{"compound": "CdZnSiO4", "space_group": "Cm, #8", "system": "neutral O monovacancy (V_{O}) (site 2 of 6), 28-atom host supercell", "method": "B3PW91", "theoretical widest gap near the Fermi level [eV]": 2.746, "theoretical gap between filled and empty levels [eV]": 2.746}
{"compound": "ordered In0.2Al0.8P", "space_group": "I-4, #82", "system": "(1 0 0) facet, 4.4 Å thick film", "method": "r2SCAN+D3(BJ)-ATM", "ionization energy [eV]": 5.9}
{"compound": "Ga2Al3N5", "space_group": "C2/m", "system": "(100) surface, 9.8 Å film", "method": "HSEsol", "theoretical smallest direct gap [eV]": 3.523, "lab value": "Ga2Al3N5 (alloy, P63mc): band gap 5.0 eV (film, 10 K, band-edge photoluminescence peak)"}
{"compound": "Ba2VN3", "space_group": "Cmcm, #63", "system": "neutral Ba monovacancy (v_{Ba}), 36-atom cell, μi = μi(pure element)", "method": "GGA-PBEsol", "formation energy [eV]": 4.6}
{"compound": "Fe5Pt", "space_group": "R-3m, #166", "system": "(11-20) facet, 3.9 Å thick film", "method": "MACE-MPA-0 (machine-learned potential)", "remark": "not the ground state", "surface energy [J/m²]": 1.1}
{"compound": "Ca6RhPt", "space_group": "P-31c, #163", "system": "neutral Rh monovacancy (V_{Rh}), 32-atom host supercell", "method": "HSE", "density of states within about 0.4 eV of the Fermi level [states/eV per atom]": 0.502}
{"compound": "K3HfTa2O9", "space_group": "P-3m1, #164", "system": "neutral C interstitial defect (C_{i}), 45-atom cell, μi = μi(pure element)", "method": "GGA-PBEsol", "formation energy [eV]": -0.3}
{"compound": "Mg4YPt2", "space_group": "P4_2/mnm, #136", "system": "(0 0 1) facet, 4.4 Å thick film", "method": "r²SCAN", "surface energy [J/m²]": 1.1}
{"compound": "Co3Sn2", "space_group": "R-3m, #166", "system": "neutral Co-on-Sn antisite (Co_{Sn}) (6-fold site), 30-atom host supercell", "method": "SOGGA", "density of states within about 0.4 eV of the Fermi level [states/eV per atom]": 1.402, "spin polarisation near the Fermi level [%]": -55.00, "net spin moment of the cell [μB]": 19.22, "largest spin moment on one atom [μB]": 1.865}
{"compound": "ordered In0.2Ga0.6Al0.2P0.6As0.4", "space_group": "C222, #21", "method": "GGA-PBEsol", "remark": "doubtful: it relaxed to a cell whose proportions differ from the given one's by over 8%", "formation energy [eV per atom]": -0.3}
{"compound": "AuAgCuIn", "space_group": "P3m1, #156", "system": "(11-20) facet, 4.5 Å thick film", "method": "r2SCAN+SOC", "work function [eV]": 4.6}
{"compound": "Sc5S2", "space_group": "C2/c", "system": "(100) surface, 14.5 Å film", "method": "r²SCAN", "mean distance to the nearest neighbour [Å]": 2.571, "distance between the film's outermost nuclei [Å]": 13.17, "shortest distance between two atoms [Å]": 2.510}
{"compound": "YNiZn3", "space_group": "P2_1/m, #11", "method": "HSE", "remark": "doubtful: it includes the strain energy of another functional's geometry", "formation energy [eV per atom]": -0.3}
{"compound": "YAg2In", "space_group": "Fm-3m", "method": "MS-PBEl", "theoretical band gap [eV]": 0.0}
{"compound": "NaBS2", "space_group": "R-3c", "system": "As substituting for S (2-fold site), 1 in 24", "method": "r2SCAN+D3(BJ)", "substitution energy [eV]": 2.8}
{"compound": "IrRh", "space_group": "Pmmn, #59", "method": "SevenNet-l3i5 (machine-learned potential)", "formation energy [eV per atom]": 0.0}
{"compound": "Y3PtIn5", "space_group": "P31m, #157", "system": "Zn on the In site (Zn_{In}) (9-fold site), 1/15 substitution", "method": "r²SCAN", "lattice constant a [Å]": 7.435, "lattice constant c [Å]": 4.456, "mean distance from the doped site to its 9 nearest neighbours [Å]": 3.012, "change in volume per atom [%]": -1.387}
{"compound": "BeAs2", "space_group": "P2_1/c, #14", "system": "neutral As self-interstitial (As_{i}), 48-atom cell, As-rich growth conditions", "method": "r²SCAN", "formation energy [eV]": 2.7}
{"compound": "Y2SnN", "space_group": "P63/mmc", "system": "(11-20) surface, 8.7 Å film", "method": "HSE", "theoretical band gap [eV]": 0.0}
{"compound": "Pd4Ag", "space_group": "Immm, #71", "system": "(0 0 1) facet, 6.9 Å thick film", "method": "GGA-PBEsol", "work function [eV]": 5.0}
{"compound": "CaAuIn2", "space_group": "Cmcm, #63", "method": "GGA-PBEsol", "remark": "doubtful", "density of states within about 0.2 eV of the Fermi level [states/eV per atom]": 0.330}
{"compound": "MnFeS3", "space_group": "P2_1/m, #11", "system": "(0 1 0) facet, 4.8 Å thick film", "method": "MACE-MPA-0 (machine-learned potential)", "surface energy [J/m²]": 0.5}
{"compound": "ilmenite-type CuVO3", "space_group": "R-3, #148", "system": "Fe on the vanadium site (Fe_{V}), 1/8 substitution", "method": "r²SCAN", "substitution energy [eV]": 3.8}
{"compound": "Li4SeO5", "space_group": "C2/c", "system": "(001) surface, 15.5 Å film", "method": "GGA-PBEsol", "surface energy [J/m²]": 0.6}